Calculated properties

[r2SCAN meta-GGA] ReBe8Sn3Si4P16 (I-4): formation enthalpy = -0.3 eV atom⁻¹
[r2SCAN meta-GGA] Cs2GeTe3O12 (R-3m): average volume per atom = 14 Å³ per atom
[r2SCAN meta-GGA] CaZrP2 (I41/amd): net spin moment = 0.0 μB/atom
[r2SCAN meta-GGA] Hf2TaGe2 (P4/mbm), (211) surface (remark: on (211), with the saddle 0.66 eV below the gas): kinetic barrier to dissociative adsorption of H2 gas with the r2SCAN meta-GGA = 0 eV
[r2SCAN, against HSE06's band edges] BaTiO3 (Amm2), F at an interstitial site: donor ionization energy ΔE_D from the conduction band edge = 1.23 eV, acceptor ionization energy = 2.52 eV, distance of the deepest charge transition level from the closer band edge = 1.23 eV
[HSE06 hybrid DFT] Tl2Cu2SnTe4 (Ibam): crystallographic density D_x = 6.96 g cm⁻³, E_hull (compound itself excluded from the hull) = 36 meV per atom
[GGA-PBEsol] La2Pd6P3(10-10) slab (P-62m): E_vac − E_F = 3.4 eV
[r2SCAN meta-GGA] TaV3C (Pnma), B at an interstitial site: V(host + one B atom) − V(host) = 8.3 Å3, change in total cell magnetisation on addition of one boron atom = 0.00 μB
[r2SCAN meta-GGA] A-type Gd2O3: average volume per atom = 14 Å³ per atom [experiment: Gd2O3 (Ia-3): volume = 15.70 Å³/atom (diffraction)]
[r2SCAN+rVV10] Na2CuSb(1 0 0) slab (Cmcm): E_surf = 0.4 J/m2
[r2SCAN+rVV10] AlGeO3 (P-31m): m*_e along the lightest axis = 0.38 m_0, maximum directional electron effective mass = 0.51 m_0, interband spacing to the next-higher band at the electron band edge = 2.22 eV, minimum CB to CB+1 separation ΔE_min around the CBM = 2.07 eV, abs(E_c↑ − E_c↓) = 0.00 eV, effective hole mass m_h* along the direction of smallest mass = 0.36 m_0
[G0W0 with spin-orbit coupling] Ba3Rh(CN)3 (P6_3/m): theoretical VBM–CBM gap = 1.3 eV
[r2SCAN meta-GGA] Hf24Si15Sb (Imm2): formation enthalpy = -0.8 eV atom⁻¹
[r2SCANh] KAg16Cu7P8S32 (I-4): formation enthalpy = -0.3 eV atom⁻¹
[r2SCAN meta-GGA] wurtzite LiBr (P6_3mc): shear modulus G = 7 GPa, Young's modulus of elasticity = 19 GPa [experiment: LiBr (NaCl structure, Fm-3m): shear modulus = 15.02 GPa (polycrystal, 298 K, Voigt-Reuss-Hill average of single-crystal constants, from single-crystal elastic constants), Young's modulus = 37.67 GPa (polycrystal, 298 K, Voigt-Reuss-Hill average of single-crystal constants, from single-crystal elastic constants)]
[r2SCAN+rVV10] MgZnTeS(11-20) slab (P3m1): E_vac − E_VBM = 5.6 eV
[HSE06 hybrid DFT] CuNi2O4 (I4_1/amd): theoretical VBM–CBM gap = 1.5 eV
[r2SCAN meta-GGA] CaGdO2 (R-3m): crystallographic density D_x = 6.75 g cm⁻³, E_hull (compound itself excluded from the hull) = 111 meV per atom, crystal binding energy relative to isolated atoms = 6.00 eV atom⁻¹, DOS(E_F) = 0.29 per eV per atom
[r2SCAN+rVV10] Cs2Pt3Se4 (Fmmm): shear modulus G = 11 GPa, Young's modulus of elasticity = 28 GPa
[r2SCAN meta-GGA] TiNiZn2(1 1 0) slab (Fm-3m), spin polarization neglected: E_vac − E_F = 4.5 eV
[r2SCAN meta-GGA] Sc4TaRu5 (P4/mmm): bulk modulus = 173 GPa
[r2SCAN meta-GGA] L11 PdPt (R-3m), (01-12) surface: E_surf = 1.6 J/m2
[HSE06 hybrid DFT] Bi2MgSnO6 (R3): theoretical VBM–CBM gap = 4.2 eV
[r2SCAN meta-GGA] Sc3Au2Hg3(11-21) slab (P-62m): E_surf = 1.0 J/m2
[r2SCAN meta-GGA] Y2Cu2Pb (Cmmm): formation enthalpy = -0.4 eV atom⁻¹
[r2SCANh] Zn8GaAl15O32 (R-3m): theoretical VBM–CBM gap = 5.7 eV
[r2SCAN+rVV10] Al4SbP3 (Amm2): net spin moment = 0.0 μB/atom
[r2SCAN+rVV10] NaBiSeS (C2/m): average volume per atom = 25 Å³ per atom
[r2SCAN+U] PbMn15O4F24 (Cm): theoretical band gap with SOC = 3.27 eV
[r2SCAN+U] LTO La2NiO4, Fe at an interstitial site (remark: with the framework broken): binding energy of an extra iron atom to the host lattice = -3.37 eV
[r2SCAN+rVV10] A15 Mo3Sn (Pm-3n), (211) surface: E_surf = 2.6 J/m2
[r2SCANh] cubic antiperovskite Ca3SbN: theoretical smallest direct band-gap energy E_g,dir = 1.22 eV, theoretical band gap with SOC = 1.10 eV, crystallographic density D_x = 3.73 g cm⁻³, E_hull (compound itself excluded from the hull) = -144 meV per atom